Simulation summary

We ran PBEsol on AgCd2GaSe3S (Cm, No. 8) and found that its bulk modulus K is 58 GPa.
When TiTaNb6 (Amm2) is calculated with PBEsol, the bulk modulus K is 175 GPa.
When Pt3Rh (P-6m2, No. 187) is calculated with r2SCAN, the mean atomic volume is 15.0 A^3/atom.
We ran revTPSS on W2CrMo3 (Amm2) (remark: doubtful: it includes the strain energy of another functional's geometry) and found that its formation energy from the elements is 0.06 eV per atom.
When CaPdF6 (Fm-3m, No. 225) is calculated with WC, the mean atomic volume is 17.6 A^3/atom. In experiments on CaPdF6 (R-3), the volume is 14.18 Å³/atom (diffraction).
When ZnHg3S2Se2 (C2, No. 5) is calculated with r2SCAN+D3(BJ), the formation energy from the elements is -0.41 eV per atom.
We ran HSE06+D3(BJ) on InGaSSe (P3m1) (-1.5% biaxial strain in the (0001) plane) and found that its theoretical electronic band gap is 1.76 eV.
We ran PBEsol on Cd3HgSb4P4 (R3m, No. 160) and found that its bulk modulus K is 48 GPa.
When Au2ZnSnSeTe3 (Cm) is calculated with vdW-DF2, the mean atomic volume is 34.6 A^3/atom.
When LaCu2Al3 (P6/mmm, No. 191) is calculated with AM05, the bulk modulus K is 99 GPa.
When TiIrRhGa (I-4m2) is calculated with r2SCAN, the resistivity–mean free path product in the basal plane is 103.8 10⁻¹⁶ Ω m² and the ρ_0λ along c is 5.539 10⁻¹⁶ Ω m².
We ran HSE06 on In3GaPAs3 (P3m1, No. 156) and found that its formation energy from the elements is -0.35 eV per atom.
We ran r2SCAN on InAl5N4As2 (R3, No. 146) and found that its lattice parameter along the a axis is 6.016 Å, its unit-cell edge length c is 18.11 Å, its density ρ is 3.997 g/cm3 and its mean nearest-neighbour distance is 1.981 Å.
We ran PBEsol on MoAlGe (P3_212, No. 153) (on the lattice of MoSiGe) (remark: without LO-TO splitting) and found that its maximum zone-center phonon frequency (no LO-TO splitting) is 382 cm-1.
We ran PET-OMat-S (machine-learned potential) on Sr4ZnCdAs4 (Cm, No. 8) and found that its formation energy from the elements is -0.95 eV per atom.
We ran PBEsol on NaZn2GaO4 (I-42m, No. 121) (+1% biaxial strain in the (110) plane) and found that its static dielectric constant κ is 8.2.
We ran LDA on Ba3Fe2PbO9 (P-3m1) (remark: not the ground state) and found that its net magnetization is 0.47 μB/atom.
We ran MS2 on CaTiNi2 (P4/mmm, No. 123) and found that its theoretical electronic band gap is 0.00 eV.
We ran r2SCAN on V4GaC2P (P-6m2, No. 187) and found that its phonon-limited basal-plane resistivity at 300 K is 21.25 micro-ohm cm, its e-ph resistivity at 300 K (I ∥ c) is 77.96 micro-ohm cm, its λ_ep is 0.292 and its electron mean free path (EMFP) at 300 K is 6.571 nm.
We ran PBEsol on Ru4Zn2AlGe (P4/mmm) and found that its mean atomic volume is 13.2 A^3/atom.
We ran PBEsol on Zn2CdHgS3Se (Amm2, No. 38) and found that its reciprocal of the direction-averaged inverse hole effective mass is 0.202 m0, its Hill shear modulus is 22.93 GPa, its E_Hill is 61.63 GPa, its maximum phonon frequency at Γ (simulation cell) is 299.8 cm-1, its mixing energy relative to Cd3HgS3Se and Zn3HgS3Se in the Amm2 structure is 8.787 meV per atom and its Poisson's ratio from the Hill-averaged bulk and shear moduli is 0.344.
We ran Stillinger-Weber (force field) on Zn2SeTe (P3m1, No. 156) and found that its mean atomic volume is 25.6 A^3/atom.
We ran r2SCAN on Ti2Pt2GeSi (R3m, No. 160) and found that its mean atomic volume is 17.2 A^3/atom.
We ran HSEsol on CdInGaSe2Te2 (C2, No. 5) (at 4 GPa) and found that its theoretical minimum vertical band gap is 1.848 eV.
We ran HSE06 on MgHfRuAu (F-43m, No. 216) and found that its lowest Γ-point phonon frequency excluding acoustic modes (imaginary reported as negative) is 122.8 cm-1.
We ran r2SCAN on Ti3Ta2NbC6 (P-3m1) and found that its near-Fermi-level density of states (DOS, window half-width ≈ 0.4 eV) is 0.285 states/eV per atom.
We ran PET-OMat-S (machine-learned potential) on MgSnAsP (I2_12_12_1, No. 24) and found that its lowest Γ-point phonon frequency excluding acoustic modes (imaginary reported as negative) is 74.45 cm-1.
When RbGaSbH (P3m1, No. 156) is calculated with PBEsol, the effective mass of electrons is 0.06 m0.
We ran HSE12s+SOC on Y6N3S2O (C2/m, No. 12) (on the lattice of Sc6N3S2O) and found that its near-Fermi-level density of states (DOS, window half-width ≈ 0.4 eV) is 0.195 states/eV per atom.
We ran r2SCAN on In4Al3P4As3 (R3m) and found that its density ρ is 4.307 g/cm3, its mean nearest-neighbour distance is 2.461 Å, its lattice parameter along the a axis is 4.105 Å, its unit-cell edge length c is 70.46 Å and its As-site bond length averaged over the 4 nearest neighbours is 2.534 Å.
When Sn2Si3Ge5 (R3m, No. 160) is calculated with r2SCAN, the lattice parameter along the a axis is 4.082 Å, the unit-cell edge length c is 50.19 Å, the density ρ is 4.709 g/cm3, the mean nearest-neighbour distance is 2.443 Å, the shortest bond length from Ge to its first coordination sphere is 2.385 Å and the longest Ge–X distance (X = first-shell neighbor) is 2.649 Å.
When CdZn4O5 (C2/m, No. 12) is calculated with DD-RSH-CAM, the theoretical minimum vertical band gap is 3.638 eV.